When Al₄GaP₄N (space group P1) is calculated with hybrid DFT (HSE06), the theoretical band gap Eg is 2.26 eV.
We ran TASK on chalcopyrite SnZnAs₂ (space group I-42d) and found that its theoretical band gap Eg is 0.80 eV. Experiment gives SnZnAs2 (I-42d) a band gap of 0.7 eV (polycrystal, thermal gap from Arrhenius slope of high-temperature conductivity).